DFT-LDA run on hexagonal UPt2Sn (space group No. 194), +0.8% (0001) biaxial strain finished: volume = 20.7 Å³/atom
DFT (r2SCAN) run on orthorhombic Sc3CuO (space group No. 63), 1.5 GPa finished: volume = 15.9 Å³/atom
hybrid DFT (HSE06) run on trigonal Hf3B2N (space group No. 164), -2.4% uniaxial deformation along [0001] finished: volume = 13.0 Å³/atom
r²SCAN+rVV10 run on orthorhombic FrTlMnF5 (space group No. 47) finished: volume = 20.0 Å³/atom
PET-OMat-S (machine-learned potential) run on tetragonal Mo4Fe (space group No. 87) finished: volume = 15.0 Å³/atom
PBEsol+D3 run on CuAgF2 (space group Pmma) (remark: doubtful: it relaxed to a cell whose proportions differ from the given one's by over 8%) finished: volume = 12.0 Å³/atom
hybrid DFT (HSE06) run on orthorhombic Y3Cu4Ge4 (space group No. 71), +3% uniaxial deformation along [001] finished: volume = 18.0 Å³/atom
DFT (r2SCAN) run on orthorhombic PbSi2Ge3 (space group No. 20) finished: volume = 24.1 Å³/atom
DFT (PBEsol) run on SiGe5O12 (space group Cm) finished: volume = 14.6 Å³/atom
MACE-MPA-0 (machine-learned potential) run on K2UO4 (space group I4/mmm), +2% biaxial strain in the (100) plane finished: volume = 19.0 Å³/atom [measured: unstrained K2UO4 (I4/mmm): volume = 17.62 Å³/atom (diffraction)]
DFT (r2SCAN) run on tetragonal Ti4ZrC4 (space group No. 87) finished: volume = 12.0 Å³/atom
DFT (PBEsol) run on tetragonal LaCoNb2O7Br (space group No. 123) finished: volume = 14.6 Å³/atom